When Mn5Ge2 (Ibam) is calculated with r2SCAN meta-GGA, the formation energy is -0.17 eV/atom.
When the (11-20) face of Rh3Sc4Sn (#166) is calculated with RPBE (remark: on (11−20), next to Rh and Sc), the energy of N2's fragments side by side in RPBE is -0.58 eV.
We ran DFT (PBEsol) on the (210) surface of LaRhO3 (Pnma) and found that its surface energy is 1.52 J/m2.
We ran the study of adsorption in HSE06 (starting from r2SCAN's structures) on the (001) face of Ge6Ni6Pd5 (#139) and found that its adsorption energy of CO by HSE06 is -0.04 eV.
We ran r2SCAN+rVV10 on the (112) face of LiPd2ScTe2 (#115) and found that its surface energy is 0.97 J/m2.
We ran HSE06+D3 on C12GeSi11 (#6) and found that its computed band gap is 3.05 eV.
When the (001) face of Al2BiIrPd3 (#129) is calculated with learned potential, on a structure that it relaxed and DFT didn't, the adsorption energy of CO by a learned potential, on a structure that it relaxed and DFT didn't is -0.90 eV.
We ran r2SCAN meta-GGA on GeMg2Se3 (#164) and found that its shear modulus is 42 GPa and its Young's modulus is 104 GPa.
We ran r2SCAN+rVV10 on Ba2CaTe3 (P-3m1) and found that its formation energy is -2.03 eV/atom.
We ran r2SCAN meta-GGA on Ru5Si4 (#62) and found that its bulk modulus is 250 GPa.
We ran r2SCAN meta-GGA on B2O6VZr (#148) and found that its largest atomic moment is 2.28 μB, its magnetisation is 0.00 T and its lead of parallel spins over the best other order is -5 meV per magnetic atom.
When AsCsF6 (#166) is calculated with r2SCAN meta-GGA, the formation energy is -2.66 eV/atom.
We ran r2SCAN meta-GGA on half-Heusler GeHfPt and found that its shear modulus is 67.9 GPa and its Young's modulus is 179 GPa.
When Zn4VS5 (P1) is calculated with r2SCAN meta-GGA, the largest atomic moment is 2.29 μB, the magnetisation is 0.00 T and the lead of parallel spins over the best other order is -4 meV per magnetic atom.
When Au12Ta (#204) is calculated with r2SCAN meta-GGA, the net magnetic moment is 0.00 μB/atom.
We ran DFT (PBEsol) on Ta2WS6 (P63/mcm) and found that its density is 7.35 g/cm³, its energy above competing phases is 13 meV/atom and its states at Fermi level is 0.53 per eV per atom.
We ran r2SCAN+rVV10 on the (0001) face of H2N2Ta (#160) and found that its surface energy is 0.25 J/m2.
When Si16Ta7W (#139) is calculated with r2SCAN meta-GGA, the formation energy is -0.37 eV/atom.
When AgNb3O28Y12 (#3) is calculated with HSE06 hybrid DFT, the computed band gap is 1.78 eV.
When BBe6Cl3F12 (#160) is calculated with r2SCAN meta-GGA, the bulk modulus is 31 GPa.
When the (11-20) surface of Ni3Ga2Al (P-3m1) (no spin) is calculated with r2SCAN meta-GGA, the work function is 4.85 eV.
We ran r2SCAN meta-GGA on the (133) face of AlSi5Ti3 (#63) and found that its surface energy is 1.72 J/m2.
We ran HSE06 hybrid DFT on ordered BaGe1.5Si0.5O5 (#12) and found that its volume is 12.1 Å³/atom.
When BiMn3 (#59) is calculated with r2SCAN meta-GGA, the net magnetic moment is 0.00 μB/atom.
We ran r2SCAN meta-GGA on Ag12RhWO8(PO4)2 (F23) and found that its formation energy is -0.91 eV/atom.
We ran r2SCAN meta-GGA on antimony dissolved at low concentration in Ge15Ni16Sb (#6) and found that its heat of solution of the dopant is 0.40 eV, its heat of solution of the dopant at saturation is 0.61 eV, its change of volume by one atom of the dopant is 7.6 Å³ and its binding energy of the dopant with a vacancy is 0.47 eV.
When FeO3Te (#62) (ion: Cu, by: interstitial, directions: 1) is calculated with r2SCAN+U (on a learned potential's structures, which DFT didn't relax again where its forces were small, with any size correction from that potential's own relaxations), the migration barrier for interstitial Cu along the easiest path is 0.45 eV.
When InSbO4 (P4/m) is calculated with DFT (PBEsol), the mean surface energy of the equilibrium shape is 0.58 J/m², the share of the equilibrium shape on its main form of face is 66 %, the flatness of the equilibrium shape is 1, the elongation of the equilibrium shape is 2.39, the sphericity of the equilibrium shape is 0.82 and the formation energy of a 5 nm particle is -1.393 eV per atom.
When OSTh (#198) is calculated with HSE06 hybrid DFT, the computed band gap is 4.44 eV. Measurements on OSTh (P4/nmm) find a band gap of 2.22 eV (single crystal, single-crystal optical absorption).
When ScZrNiSi4Te2 (Cmmm) is calculated with r2SCAN meta-GGA, the net magnetic moment is 0.00 μB/atom.
We ran RPBE on BaIn2PdPt (#129) (remark: +0.63 eV on another face) and found that its adsorption energy of O less that of CO by RPBE is 0.94 eV.
We ran r2SCAN meta-GGA on MgMo3O12Pb (#14) and found that its volume is 17.2 Å³/atom.